Crystal & Symmetry & Functional & Result & measured \\
\hline
KCrCl3 & P21/c & r²SCAN+U+rVV10 & density 2.74 g/cm³; energy above competing phases -30 meV/atom & - \\
rhombohedral K$_3$P$_7$ & R3m & HSE06 & computed band gap 2.92 eV & - \\
ZnGeN2 & Pmn21 & PBE & volume 12.0 Å³/atom & ZnGeN2 (Pna21): volume = 11.40 Å³/atom (diffraction) \\
tetragonal ZnAg$_5$Pm & P4$_2$/mmc & r2SCAN & energy above competing phases 26 meV/atom; states at Fermi level 0.44 per eV per atom & - \\
orthorhombic ScB$_2$C & Cmmm & r2SCAN & volume 9.4 Å³/atom & - \\
triclinic AgKC$_2$O$_5$ & P1 & the Bethe-Salpeter equation (on r²SCAN's bands) & binding energy of the lowest singlet exciton by the Bethe-Salpeter equation 1.603 eV; separation of the lowest singlet from the first that isn't dark 0.000 meV; height of the lowest singlet exciton above the lowest triplet 352.9 meV & - \\
rhombohedral NbKO$_3$ & R3m & r2SCAN & bulk modulus 125 GPa & NbKO3 (Amm2): bulk modulus = 142 GPa (high-pressure X-ray diffraction) \\
rhombohedral Al$_3$CoHf$_2$ & R$\bar{3}$m & r2SCAN & largest atomic moment 1.37 μB; magnetisation 0.00 T; size of the spin polarisation at Fermi level 0.0 %; lead of parallel spins over the best other order -43 meV per magnetic atom & - \\